Simulation summary

- α-PbO2-type SnO2 in Pbcn, +1% biaxial strain in the (010) plane: rigid-ion Morse (force field) average volume per atom 12.0 Å³/atom; vs experiment: unstrained SnO2 (P42/mnm): volume 11.92 Å³/atom (diffraction)
- Zn3CuNi2 in P4/mmm: PET-OMat-S (machine-learned potential) average volume per atom 12.3 Å³/atom
- Pt2Fe9Ge in Cmmm, uniaxial [100] strain of -0.5%: PET-OMat-S (machine-learned potential) average volume per atom 12.7 Å³/atom
- GeSb2Se4 in I-4m2, under an applied pressure of 1.5 GPa: PET-MAD-S 1.6 (machine-learned potential) average volume per atom 25.6 Å³/atom
- hessite (Ag2Te), +1.6% (010) biaxial strain: DFT (PBEsol) average volume per atom 22.0 Å³/atom; vs experiment: unstrained Ag2Te (P21/c): volume 22.58 Å³/atom (295 K, diffraction)
- Zr3GeO8 in Cm: rigid-ion Morse (force field) average volume per atom 13.3 Å³/atom; vs experiment: Zr3GeO8 (I-42m): volume 10.91 Å³/atom (diffraction)
- RbLi4La in P6/mmm, -2% uniaxial strain along [0001]: r²SCAN+rVV10 average volume per atom 36.3 Å³/atom
- AlNb4C3 MAX phase: PET-OMAD-S (machine-learned potential) average volume per atom 12.7 Å³/atom
- Zr4CN2 in I4/mmm, uniaxial [110] strain of +2%: DFT (PBEsol) average volume per atom 14.0 Å³/atom
- Sn2SiGeO8 in Pmmm, -0.5% uniaxial strain along [100]: DFT (PBEsol) average volume per atom 10.5 Å³/atom
- Rb5PCl2 in P4/mmm: PET-MAD-S 1.6 (machine-learned potential) average volume per atom 55.5 Å³/atom
- HfGeO4 in C2/m: DFT (PBEsol) average volume per atom 12.8 Å³/atom; vs experiment: HfGeO4 (I41/a): volume 10.34 Å³/atom (diffraction)
- Sn7Ge2Si7 in P3m1, under an applied pressure of 1 GPa: GFN1-xTB (tight binding) average volume per atom 26.4 Å³/atom
- Sm in P63/mmc: DFT (PBE) average volume per atom 38.6 Å³/atom; vs experiment: volume 33.79 Å³/atom (diffraction)
- Ge3Si5C4 in P3m1, under an applied pressure of 3 GPa: DFT-LDA (remark: doubtful: the k-mesh, or the interpolation on it, may be too coarse) average volume per atom 13.4 Å³/atom
- NbC in F-43m, uniaxial [111] strain of +1.5%: PET-OMat-S (machine-learned potential) average volume per atom 14.4 Å³/atom; vs experiment: unstrained NbC (Fm-3m): volume 11.16 Å³/atom (diffraction)